{"formula": "ThCr2Si2-type BaPd2As2", "sg": "I4/mmm", "xc": "r2SCAN", "E_f [eV/atom]": -0.83}
{"formula": "H5Hg2Zr3", "sg": "P4/nmm", "xc": "r2SCAN+rVV10", "volumetric mass density [g cm⁻³]": 9.23, "decomposition energy ΔEd (compound minus competing phases) [meV/atom]": 32, "cohesive energy Ec [eV/atom]": 3.60, "density of states at the Fermi energy [per eV per atom]": 0.29}
{"formula": "defect complex in MgO obtained by removing 2 Mg and adding 1 B, 1 O and 2 H (q = −1, configuration 446801)", "xc": "r2SCAN", "energy referenced to the starting point [eV]": -1.20}
{"formula": "GePtTh", "sg": "F-43m", "xc": "r2SCAN+rVV10", "volume [A^3/atom]": 23.9}
{"formula": "TlBF4 (thallium tetrafluoroborate)", "sg": "Pnma", "case": "(001) facet", "xc": "r2SCAN+rVV10", "semi-local DFT ionization potential (IP) [eV]": 8.05, "CBM depth below vacuum (semi-local functional) [eV]": 2.08}
{"formula": "HfLiPdSr", "sg": "P4/nmm", "xc": "r2SCAN", "net magnetic moment μ [μ_B/atom]": 0.00}
{"formula": "LuS2Tl", "sg": "R3m", "xc": "the study of doping limits (r2SCAN+rVV10, against HSE06's band edges)", "VBM-referenced Fermi energy at the hole-doping limit [eV]": -1.10, "E_CBM − E_pin for n-type doping [eV]": 0.37}
{"formula": "Rh2Te4Ti", "sg": "C2/m", "xc": "r2SCAN+rVV10", "volumetric mass density [g cm⁻³]": 7.77, "cohesive energy Ec [eV/atom]": 4.38, "density of states at the Fermi energy [per eV per atom]": 0.396}
{"formula": "Ag3PO4 (silver phosphate)", "sg": "C2/c", "xc": "r2SCAN", "E_f [eV/atom]": -1.23, "experiment": "Ag3PO4 (P-43n): formation enthalpy -1005 kJ/mol, or -1.302 eV/atom (298 K)"}
{"formula": "crystal of ZnTe grown at anion share 0.4 and a temperature of 1000 °C, with silver doping of 10^18 per cm³", "xc": "VASP (PBEsol)", "log10 p (cm^-3)": 18.75, "base-10 logarithm of the equilibrium solubility in cm⁻³": 19.84, "dopant supersaturation [eV]": -0.689}
{"formula": "Th2Ir2Pb", "sg": "Cmmm", "case": "(010) surface", "xc": "RPBE", "ΔE_N (RPBE) [eV]": -0.37}
{"formula": "δ-aluminum oxyhydroxide", "sg": "Pmn21", "xc": "HSE06", "calculated smallest direct gap [eV]": 7.86}
{"formula": "P3TeZr2", "sg": "P4mm", "xc": "r2SCAN", "net magnetic moment μ [μ_B/atom]": 0.00}
{"formula": "Zr3Sn8O22", "sg": "P21", "xc": "HSE06", "calculated energy gap [eV]": 4.17}
{"formula": "ScSi4Te2Zr2", "sg": "I4/mmm", "xc": "r2SCAN", "E_f [eV/atom]": -0.72}
{"formula": "protonated Ge-containing GaPO4 with the ATS framework", "xc": "Our DFT code (PBE-D4)", "magnitude of the NH3 adsorption energy [kJ mol⁻¹]": 113, "magnitude of the H2O adsorption energy [kJ mol⁻¹]": 61.2, "magnitude of the PH3 adsorption energy [kJ mol⁻¹]": 46.1, "maximum free sphere diameter Df [Å]": 5.8}
{"formula": "Al3Li7O8", "sg": "P-1", "xc": "r2SCAN", "net magnetic moment μ [μ_B/atom]": 0.00}
{"formula": "Co2Rh4AsP2", "sg": "I4mm", "case": "compare: mixture", "xc": "BEEF-vdW", "energy of formation ΔEf at the BEEF-vdW level [eV/atom]": -0.487, "σ(ΔEf) over the BEEF-vdW ensemble [eV/atom]": 0.098, "spread in the energy relative to the mixture of competing phases [meV/atom]": 22, "fraction of ensemble samples in which its formation from the competing phases is energetically favourable [%]": 2}
{"formula": "As2Cu3Rb3", "sg": "P63mc", "xc": "r2SCAN+rVV10", "E_f [eV/atom]": -0.29}
{"formula": "YZn2", "sg": "Imma", "xc": "PBEsol", "E_f [eV/atom]": -0.42, "experiment": "formation enthalpy -143.8 kJ/mol (powder, 298 K, zinc vapour pressure by dew point)"}
{"formula": "Ge3SiO8", "sg": "P21/c", "case": "gap: HSE06, wavelength: 589, thickness: 500", "xc": "r2SCAN", "calculated Kane energy at the minimum direct band gap [eV]": 0.00}
{"formula": "KCoS2", "sg": "P4/nmm", "xc": "PBE", "volume [A^3/atom]": 22.5}
{"formula": "PbS6W2Zr", "sg": "P63/m", "xc": "r2SCAN", "net magnetic moment μ [μ_B/atom]": 0.00}
{"formula": "BaIr2P2", "sg": "I4/mmm", "xc": "r2SCAN+rVV10", "volumetric mass density [g cm⁻³]": 9.83, "cohesive energy Ec [eV/atom]": 5.87, "density of states at the Fermi energy [per eV per atom]": 0.48}
{"formula": "GaIn3As2Sb2 on InAs at +0.9% strain, cation first", "xc": "VASP (LAK)", "remark": "positive if it keeps its carrier in the second material", "VBO [eV]": -0.406, "CB offset [eV]": 0.103}
{"formula": "CuGdSi", "sg": "P-6m2", "xc": "r2SCAN", "volume [A^3/atom]": 19.2}
{"formula": "crystal of ZnTe grown at anion share 1 and a temperature of 1000 °C, with lithium doping of 10^20.7 per cm³", "xc": "Our DFT code (r2SCAN)", "log10 p (cm^-3)": 20.49, "decimal logarithm of the compensation charge density in cm⁻³": 19.19, "base-10 logarithm of the equilibrium solubility in cm⁻³": 20.75, "dopant supersaturation [eV]": -0.0135}
{"formula": "Br2CdF2Na2", "sg": "I4/mmm", "xc": "HSE06", "calculated energy gap [eV]": 4.37}
{"formula": "Mg2RhPd", "sg": "Pmma", "xc": "r2SCAN", "E_f [eV/atom]": -0.63}
{"formula": "CaLa3", "sg": "Pm-3m", "xc": "PBE", "E_f [eV/atom]": 0.07}
{"formula": "KPdGe", "sg": "P4/nmm", "xc": "r2SCAN+rVV10", "volume [A^3/atom]": 24.8}
{"formula": "Br2S2Ta", "sg": "P-1", "xc": "r2SCAN+rVV10", "calculated band gap of the free-standing monolayer [eV]": 1.88}